SCAN gives Ca₃NiAl₃Si₂ (P6̄2m, no. 189) a volume of 19.4 Å³/atom.
As measured, SrCO3 (Pnma) has a refractive index of 1.61 (at 589 nm). HSE06+BSE predicts that calcite-type strontium carbonate has a binding energy of the lowest direct exciton of 2.817 eV and a refractive index at 589 nm with excitons of 1.692.
DFT-r2SCAN gives Rb₂Sb₂STe₂Se (P1, no. 1) a lowest optical phonon at the zone centre (negative if imaginary) of 20.94 cm⁻¹, a mean electronic relative permittivity of 6.039 and a long-wavelength refractive index (mean over directions) of 2.458.
PBEsol+D3 gives K₂PbSe₂O₈ (R3̄m, no. 166) (ε_biax = -0.8% in the (112̄0) plane) a calculated smallest direct gap of 3.183 eV.
PBEsol+SOC predicts that CdPb₂SeTe₂ (I4̄m2, no. 119) has a calculated smallest direct gap of 0.761 eV.
MACE-MPA-0 (machine-learned potential) predicts that RuCu2Al4 (I4/mmm) has an elastic constant C44 of 90.98 GPa, a Poisson's ratio (Hill average) of 0.300, a longitudinal speed of sound in a polycrystal of 6.462 km/s, a transverse speed of sound in a polycrystal of 3.453 km/s and an elastic Debye temperature of 468.7 K.
TPSSh gives V2S5 (P21/m) a calculated band gap of 0.28 eV.
DFT-PBEsol gives Cs2Rb2BeAsP (R3m) a calculated band gap of 0.83 eV.
PBEsol+D3(BJ) gives LiCaN (P4₂/mmc, no. 131) a hole mass (harmonic mean over directions) of 0.563 m_e.
DFT-HSE06 gives CaYAg₂Ga₄ (Amm2, no. 38) (remark: doubtful: it includes the strain energy of another functional's geometry) a formation energy of -0.46 eV/atom.
HSE06+D3 gives BiNO₂F₆ (Cmmm, no. 65) (remark: doubtful: two programs disagree under rVV10) a calculated band gap of 5.26 eV.
Measurements on unstrained SiO2 (phase not stated) find a band gap of 9.0 eV (300 K). rev-vdW-DF2 predicts that silica (SiO₂) (P2₁/c, no. 14) (ε_biax = -0.8% in the (001) plane) has a calculated band gap of 5.51 eV.
SevenNet-0 (machine-learned potential) gives ScAgF₄ (P4/mmm, no. 123) an elastic constant C44 of 9.76 GPa, a Poisson's ratio (Hill average) of 0.368, a longitudinal speed of sound in a polycrystal of 5.017 km/s, a transverse speed of sound in a polycrystal of 2.294 km/s and an elastic Debye temperature of 325.6 K.
As measured, SrSi (Cmcm) has a volume of 27.64 Å³/atom (diffraction). BEEF-vdW predicts that CrB-type strontium monosilicide has a volume of 27.7 Å³/atom.
PET-OMAD-S (machine-learned potential) predicts that YTlSe₂ (P6₃/mmc, no. 194) has a bulk modulus of 42 GPa.
DFT-PBEsol gives Sc₂TiGaO (P4/mmm, no. 123) an elastic constant C13 of 87.15 GPa, an elastic constant C33 of 268.0 GPa, an elastic constant C44 of 63.05 GPa, a largest spin moment on one atom of 0.074 μB, a Poisson's ratio (Hill average) of 0.272 and a longitudinal speed of sound in a polycrystal of 6.660 km/s.
HISS predicts that scheelite calcium tungstate (sheared by +1.12% between the [110] and [001] axes) has a lowest optical phonon at the zone centre (negative if imaginary) of 85.73 cm⁻¹.
DFT-HSE06 predicts that BaMgAsH (P4/nmm, no. 129) has a calculated smallest direct gap of 2.103 eV, a hole mass (harmonic mean over directions) of 0.601 m_e, a shear modulus (Hill average) of 26.50 GPa, a Young's modulus (Hill average) of 64.63 GPa, an elastic constant C11 of 94.30 GPa and an elastic constant C12 of 12.36 GPa.
HLE17 gives Ca₂BiSbO₆ (C2/m, no. 12) (at the lattice parameters of Ca₂InSbO₆) a calculated band gap of 2.98 eV.
PBE0 predicts that titanium orthosilicate (TiSiO₄) (Cmmm, no. 65) (P = 15 GPa) has a calculated smallest direct gap of 3.470 eV.
GW (G₀W₀@r2SCAN) predicts that ScGaAlN₃ (Imm2, no. 44) (P = 5 GPa) has a calculated band gap of 3.10 eV.
DFT-r2SCAN predicts that CdAc₂O₄ (I4/mmm, no. 139) (at the lattice parameters of MgAc₂O₄) has a density of states within about 0.2 eV of the Fermi level of 0.058 states/eV per atom.
DFT-r2SCAN gives InGa₃PSb₃ (P3m1, no. 156) (+1% uniaxial strain parallel to [0001]) a mean transverse strain of -0.184 %.
MEAM (force field) predicts that PtNi₅ (P6̄m2, no. 187) (ε_biax = -0.75% in the (0001) plane) has a volume of 11.8 Å³/atom.
DFT-PBEsol predicts that WGe₃O₈ (Immm, no. 71) has a formation energy of -1.76 eV/atom.
MACE-MPA-0 (machine-learned potential) predicts that dititanium nitride (Ti₂N) (Cmcm, no. 63) has a shear modulus (Hill average) of 85.18 GPa, a Young's modulus (Hill average) of 220.3 GPa, a Poisson's ratio (Hill average) of 0.293, a longitudinal speed of sound in a polycrystal of 7.694 km/s, a transverse speed of sound in a polycrystal of 4.162 km/s and an elastic Debye temperature of 598.2 K.
DFT-PBEsol gives TiTa₂W₃ (Amm2, no. 38) a volume of 16.3 Å³/atom.
BLYP gives Mg₂GeSe₄ (Fd3̄m, no. 227) (P = 4.5 GPa) a lowest optical phonon at the zone centre (negative if imaginary) of 39.81 cm⁻¹.
SevenNet-0 (machine-learned potential) gives VNbMoP3 (R3) (+1.6% biaxial strain in the (0001) plane, other dimensions held) a lowest optical phonon at the zone centre (negative if imaginary) of 99.15 cm⁻¹.
DFT-HSE06 gives Sc₂NiAl (Pmm2, no. 25) a density of states within about 0.2 eV of the Fermi level of 0.324 states/eV per atom, a mean Fermi velocity of 5.112 10⁵ m/s, a shear modulus (Hill average) of 46.78 GPa, a Young's modulus (Hill average) of 117.5 GPa, a Poisson's ratio (Hill average) of 0.256 and a longitudinal speed of sound in a polycrystal of 5.917 km/s.
DFT-HSE06 predicts that scheelite-type strontium molybdate has a calculated band gap of 5.26 eV.
SevenNet-l3i5 (machine-learned potential) gives Pb2AlNbO6 (Fm-3m) a formation energy of -2.09 eV/atom.